| Compound | Space group | System | Theory | Remark | Result | experiment |
|---|---|---|---|---|---|---|
| WNi4 | I4/m | - | vdW-DF-C09 | doubtful: it includes the strain energy of another functional's geometry | E_f -0.14 eV atom⁻¹ | - |
| Sc3ZrY4P4 | C2/m | - | PBEsol | - | polycrystalline longitudinal sound velocity 6.058 km/s; transverse wave speed c_T in a polycrystalline solid 3.592 km/s; Debye characteristic temperature from elastic data 435.8 K | - |
| hcp Ag | P63/mmc | +2.25% shear strain between [11-20] and [0001] | PBEsol | - | density of states within about 0.2 eV of the Fermi energy 0.281 states/eV per atom; average band velocity magnitude at E_F 13.24 10⁵ m/s; E(ε) − E(0) 0.413 meV/atom; shear stress 0.563 GPa | - |
| LaSi3 | Pmmn | - | vdW-DF-C09 | doubtful: it includes the strain energy of another functional's geometry | E_f -0.35 eV atom⁻¹ | - |
| WLa2N4 | Fddd | - | TASK | doubtful | directional harmonic mean hole mass ⟨1/m_h*⟩⁻¹ 1.356 m_0 | - |
| Pd8Te | I4/mmm | uniaxial [001] strain of +2% | optB88-vdW | - | density of states within about 0.2 eV of the Fermi energy 1.042 states/eV per atom | - |
| GaAu2Zr | I4/mmm | - | PET-OMAD-S (machine-learned potential) | - | E_f -0.49 eV atom⁻¹ | - |
| Pd3NbMg2 | P4/mmm | under biaxial strain of +2% in the (100) plane, other dimensions fixed | PBEsol | - | lowest Γ-point phonon frequency excluding acoustic modes (imaginary reported as negative) 75.75 cm^-1 | - |
| NiCo3 | Pm-3m | P = 3 GPa | r2SCAN | - | net spin moment 1.56 Bohr magnetons per atom | - |
| GaScIn2N4 | Cm | -1% biaxial strain in the (100) plane | HSE06 | - | distance from nitrogen to the furthest atom in its first coordination sphere 2.350 Å; strain component in the direction normal to (100) 0.491 % | - |
| In2Rb | Imma | - | PBEsol | - | volume 32.8 Å^3/atom | - |
| HgGaSeI | P3m1 | - | HSE06+D3 | - | calculated energy band gap 1.51 eV | - |
| Ba2MgF6 | I4/mmm | - | PBEsol | - | lowest Γ-point phonon frequency excluding acoustic modes (imaginary reported as negative) 74.77 cm^-1; direction-averaged optical dielectric constant 2.560; mean long-wavelength refractive index 1.600; refractive index difference n_e − n_o -0.013 | - |
| Ba5Ta4O15 | P-3m1 | - | HSE06 | - | volume 14.3 Å^3/atom | volume = 14.23 Å³/atom (diffraction) |
| Ag2Ca3Si | P4/mmm | - | HSE06 | - | density of states within about 0.2 eV of the Fermi energy 0.416 states/eV per atom | - |
| Zn3PbTe2Se2 | Cmm2 | - | PBEsol+D3 | - | average electron effective mass 0.24 m_0 | - |
| ZrAg2Cl6 | R-3 | -1% isotropic strain within the (0001) plane | rVV10 | - | lowest Γ-point phonon frequency excluding acoustic modes (imaginary reported as negative) 29.83 cm^-1 | - |
| zincblende Si0.5Ge0.5 | - | +2% isotropic strain within the (110) plane | GFN1-xTB (tight binding) | - | E(ε) − E(0) 8.272 meV/atom; avg. in-plane stress (+ = tension) 2.807 GPa | - |
| MnCuSb | P4/nmm | - | PBEsol+SOC | - | calculated energy band gap 0.00 eV | MnCuSb (F-43m): band gap = 0 eV (a metal, no gap) |
| Zn2CuPd | P4/mmm | - | r2SCAN | - | E_f -0.34 eV atom⁻¹ | - |
| Al6As5Sb | P-4m2 | - | PBEsol | - | volume 23.8 Å^3/atom | - |
| hexagonal GaTe | - | - | rVV10 | without LO-TO splitting | maximum zone-center phonon frequency (no LO-TO splitting) 265 cm^-1 | GaTe (P63/mmc): highest zone-centre phonon = 287.1 cm⁻¹ (film, micro-Raman) |
| hexagonal diamond Si | P63/mmc | applied [1-100]–[0001] shear of +4.5% | HSE06 | - | calculated energy band gap 0.86 eV | unstrained Si (4-layer polytype, P63/mmc): band gap = 1.2 eV (optical transmission) |
| RuSeF | P3m1 | fixed RuSF cell | r2SCAN | - | net spin moment 0.33 Bohr magnetons per atom | - |
| VCdAg2Te4 | I-42m | uniaxial [001] strain of -0.5% | r2SCAN | - | mean lateral strain ε_lat 0.206 % | - |
| Y2MoNbSi2 | P-4m2 | - | r²SCAN+D3(BJ)-ATM | - | volume 19.9 Å^3/atom | - |
| HfScCu | I4mm | - | PBEsol | doubtful | ab-plane electron-phonon resistivity at 300 K 80.53 μΩ·cm; e-ph resistivity at 300 K (I ∥ c) 274.8 μΩ·cm; electron-phonon coupling constant λ 1.195; conduction-electron mean free path at 300 K 1.158 nm | - |
| NiV3Ta2 | R-3m | - | vdW-DF-cx | - | volume 14.2 Å^3/atom | - |
| MoCa3O6 | R3 | - | r2SCAN | - | static dielectric constant ε_0 17.0 | - |
| CaOCl | C2/m | - | HSE06+D3 | - | a 6.234 Å; b-axis lattice constant 4.367 Å; lattice constant c 8.781 Å; crystal density 2.550 g/cc; average nearest-neighbor distance ⟨d_NN⟩ 2.194 Å; conventional-cell β 94.17 ° | - |
| Sn3STe2Se3 | P1 | - | rVV10 | - | E_f -0.25 eV atom⁻¹ | - |
| Tl2SBr2Cl4 | I4/mmm | - | PET-OMAD-S (machine-learned potential) | doubtful: the cell and its end members may not have kept one structure | mixing enthalpy with respect to Fm-3m Tl2SCl6 and Fm-3m Tl2SBr6 2.109 meV/atom | - |